First-principles data

Task: estimate the LDA result for InGa2Al3As6 (space group Cm) (remark: doubtful: it includes the strain energy of another functional's geometry).
Answer: formation energy per atom -0.35 eV atom⁻¹

Q: What does SevenNet-0 (machine-learned potential) give for Si3CGe2 (space group P3m1)?
A: The formation energy per atom is 0.26 eV atom⁻¹.

Q: What does PET-OMat-S (machine-learned potential) give for Cs2PdHgI6 (space group I4/mmm)?
A: The formation energy per atom is -0.92 eV atom⁻¹.

Q: What does GGA-PBE give for InGaAlP3 (space group P3m1)?
A: The formation energy per atom is -0.40 eV atom⁻¹.

Task: estimate the MACE-MPA-0 (machine-learned potential) result for BaEu3O4 (space group Pm-3m).
Answer: formation energy per atom -2.76 eV atom⁻¹

Q: What does r²SCAN give for Y2Zn17 (space group R-3m)?
A: The formation energy per atom is -0.28 eV atom⁻¹.
In the lab, it shows a formation enthalpy of -533 kJ/mol (298 K, Zn vapour pressure).

Q: What does optB86b-vdW give for Tl3InS4 (space group I422)?
A: The formation energy per atom is -0.28 eV atom⁻¹.

Q: What does LDA give for Ca2VTaO6 (space group P4/mmm) (remark: doubtful: it includes the strain energy of another functional's geometry)?
A: The formation energy per atom is -3.25 eV atom⁻¹.

Task: estimate the PBEsol+D3(BJ) result for a two-dimensional structure of SnSb2Se2Te2 (space group R3m) (1 layer thick) (remark: doubtful: it includes the strain energy of another functional's geometry).
Answer: formation energy per atom -0.15 eV atom⁻¹

Task: estimate the r²SCAN result for PtPd3Ni2Si3 (space group Amm2).
Answer: formation energy per atom -0.65 eV atom⁻¹

Task: estimate the PET-MAD-S 1.6+D3(BJ) (machine-learned potential) result for ordered In0.5Ga0.5N (space group P3m1).
Answer: formation energy per atom -0.36 eV atom⁻¹

Q: What does PW91 give for Ti2AuCu (space group P4mm) (remark: doubtful: it includes the strain energy of another functional's geometry)?
A: The formation energy per atom is -0.29 eV atom⁻¹.